First-principles data

formula	symmetry	case	method	remark	result	observed
BiTeCl	P6_3mc	neutral Li interstitial (Li_i), -1% biaxial strain in the (0001) plane of the ordered structure, 24-atom supercell, referenced to the pure elements	PBEsol+D3	doubtful: it includes the strain energy of another functional's geometry	formation energy -1.2 eV	-
CuPt-type AlInP2	-	In-site Hg (Hg_In), 1 of 7 replaced	r2SCAN	doubtful: it includes the strain energy of another functional's geometry	substitution energy 1.9 eV	-
SrN2	I4/mmm	(110) surface, 13.6 Å film	PBE	-	calculated band gap 0.0 eV	-
In4CuAu	I422	-	PET-MAD-S 1.6 (machine-learned potential)	-	volume 21 Å³ per atom	-
Pb5Se3Te2	C2/m	(1 0 0)-oriented surface, film thickness 6.4 Å	PBEsol	-	ionization energy 4.7 eV	-
Mo2W	I4/mmm	(1 1 0)-oriented surface, film thickness 8.9 Å	PBEsol	-	surface energy 3.3 J/m²	-
MoReSn2S8	P3m1	neutral Sn vacancy (site 1 of 2), 36-atom cell	LDA	-	density of states within about 0.4 eV of the Fermi level 0.449 states/eV per atom	-
Mg4CdS5	Cm	neutral S vacancy (site 3 of 5), 30-atom cell	HSE06@PBE	-	calculated widest gap near the Fermi level 1.984 eV; calculated gap between filled and empty levels 1.984 eV	-
CrNiTe2	-	(11-20) film, about 8 Å thick, with Se for the outermost Te	PBE	-	work function 4.8 eV	-
V3Ga3N8	Pm	N-site Si (Si_N) (site 3 of 8), 1 of 16 replaced	PBEsol	-	substitution energy 1.6 eV	-
SnMgN2	R3m	(11-20)-oriented surface, film thickness 6.8 Å	r²SCAN+rVV10	-	ionization energy 5.3 eV	-
Sb2Se3	Pnma	sheet, 2 layers	RPBE+D3(BJ)	-	calculated band gap 0.8 eV	bulk Sb2Se3 (orthorhombic, Pnma): band gap 1.2 eV (0 K, approximate)
NiPdSi2	Pmm2	Si-site C (C_Si) (next to 2 Ni, 4 Pd and 4 Si), 25% C doping	PBEsol	-	density of states within about 0.4 eV of the Fermi level 0.339 states/eV per atom	-
MnNiZn2	P4/mmm	(110) surface, 5.6 Å film	LDA	-	surface energy 2.0 J/m²	-
TiMgO3	-	O-site As (As_O) in a sheet, 1 of 18 replaced	PBEsol	-	net spin moment of the cell 1 μB; largest spin moment on one atom 0.354 μB	-
Nb4CN4	I4/m	-	PBEsol	-	density of states within about 0.4 eV of the Fermi level 0.251 states/eV per atom; energy of mixing from Nb4N5 and Nb4C5 in the I4/m structure 7.624 meV/atom	-
SiS2	-	two-dimensional crystal	r2SCAN	-	formation energy -0.8 eV per atom	-
Na3BiO4	Cmmm	N substituting for O (6-fold site), under -0.8% of biaxial strain in the (001) plane (on the ordered crystal's own axes), 6.25% N	PBEsol	-	net spin moment of the cell 1 μB; largest spin moment on one atom 0.666 μB	-
FeMnB8	P2/m	(1 1 0)-oriented surface, film thickness 7.5 Å	PBE	-	surface energy 1.8 J/m²	-
Ta	-	(111)-oriented film, approximately 10 Å thick	LDA	-	work function 3.6 eV	-
ReMoS4	C2/m	two-dimensional crystal, layer number N = 1	PBE+D3(BJ)	-	cleavage energy 0.6 J/m²	-
ZnCdO2	Cm	neutral vacant O site (Va_O) (site 4 of 6), relative to the pure elements, supercell of 36 atoms	SevenNet-0 (machine-learned potential)	-	formation energy 3.2 eV	-
MoWS2Se2	P3m1	S-site Bi (Bi_S) (next to 3 W), doped at 1 in 8, biaxially strained by +1.5% in the (0001) plane	HSE06	doubtful: the moment doesn't fit the electron count, so bands are partly filled on this k-mesh	calculated widest gap near the Fermi level 0.654 eV; calculated gap between filled and empty levels 0.000 eV; net spin moment of the cell 0.500 μB; largest spin moment on one atom 0.108 μB	MoWS2Se2 (alloy, P63/mmc): optical gap 1.74 eV (nanostructure, UV-Vis absorbance)
HfNiO3	R-3	-	PBE	-	bulk modulus 160 GPa	-
NbTaN	P3m1	(11-20)-oriented surface, film thickness 6.2 Å	SevenNet-0 (machine-learned potential)	-	surface energy 2.1 J/m²	-
Al2YLaO6	R32	-	GW (G0W0 from PBE)	-	calculated band gap 6.9 eV	-
rutile (TiO2)	-	(1 0 0)-oriented surface, film thickness 9.2 Å	PBEsol	-	surface energy 0.8 J/m²	TiO2 (rutile, P42/mnm): mean surface energy 2.2 J/m² (calorimetry)
Hg4Zn4S7Se	P3m1	Bi substituting for S (site 4 of 7), 4.76% Bi	BLYP+D3(BJ)	doubtful: the moment doesn't fit the electron count, so bands are partly filled on this k-mesh	net spin moment of the cell 0.776 μB; largest spin moment on one atom 0.298 μB	-
Sn3CuAu2	Cmc2_1	Sn-site As (As_Sn) (next to 4 Au and 2 Cu), 16.7% As doping	r²SCAN+D3(BJ)	-	density of states within about 0.4 eV of the Fermi level 0.351 states/eV per atom	-
ZrTiO4	C2/m	(100) surface, 15.6 Å film	PBE	-	electron affinity 3.8 eV	-
Al4Co3	C2/m	(0 0 1)-oriented surface, film thickness 9.0 Å	PBE	-	density of states within about 0.2 eV of the Fermi level 1.047 states/eV per atom	-
InAl3N4	P-43m	-	revTPSS	-	calculated band gap 2.3 eV	-